| crystal | space group | system | theory | remark | result | lab value |
|---|---|---|---|---|---|---|
| HfTe$_6$Ti$_2$ | - | Ti-site vanadium in a sheet, 1 of 8 replaced | r²SCAN | doubtful: the moment doesn't fit the electron count, so bands are partly filled on this k-mesh | net spin moment of the cell 2.692 μB; largest spin moment on one atom 2.265 μB | - |
| Ir$_4$Mg$_2$Si$_4$Sr | I$\bar{4}$2m | neutral Mg vacancy, 33-atom simulation cell, with respect to the elemental phases | rev-vdW-DF2 | doubtful: it includes the strain energy of another functional's geometry | defect formation energy 1.8 eV | - |
| AuCo$_2$V$_2$ | P4/mbm | neutral Au vacancy, 30-atom simulation cell, with respect to the elemental phases | HSE06 | doubtful: it includes the strain energy of another functional's geometry | defect formation energy 2.1 eV | - |
| Cd3ZnS3Te | Cm | (010) surface, 6.2 Å film | HSE06 | - | calculated smallest direct gap 2.842 eV | - |
| MgTi4N5 | Immm | (001) surface, 7.5 Å film | HISS | - | work function 3.1 eV | - |
| Bi3SbSTe5 | Cm | neutral Cu interstitial, 30-atom cell, from the pure elements | SCAN+rVV10 | doubtful: it includes the strain energy of another functional's geometry | defect formation energy 0.8 eV | - |
| AlCrFe$_2$ | P4/mmm | (110)-oriented surface, 5.9-Å-thick slab | r²SCAN | doubtful: the run may have ended in a false, metastable or unconverged electronic or spin state | surface energy 2.5 J/m2 | - |
| double perovskite Sr2AlTaO6 | Fm-3m | Se substituting for Ta, 1 in 4 | r²SCAN | - | calculated widest gap near the Fermi level 2.316 eV; calculated gap between filled and empty levels 0.366 eV | - |
| Al$_5$GaN$_4$P$_2$ | P3m1 | neutral N vacancy (site 1 of 4), 36-atom host supercell | HSE06 | doubtful | net spin moment of the cell 1 μB | - |
| Mo$_2$Zn | - | (10$\bar{1}$0) slab, slab thickness ca. 12 Å, Miller indices {211} in the underlying cubic lattice, Al substitution at the outermost Mo positions | PBEsol | - | density of states within about 0.2 eV of the Fermi level 0.364 states/eV per atom | - |
| Hf$_3$N$_4$ | R$\bar{3}$m | - | HSE03 | - | calculated band gap 1.8 eV | Hf3N4 (I-43d): band gap 2.05 eV (soft X-ray absorption and emission spectroscopy) |
| FeH$_6$MgRb$_2$ | P$\bar{3}$m1 | (11$\bar{2}$0)-oriented surface, 11.9-Å-thick slab | r²SCAN | - | surface energy 0.4 J/m2 | - |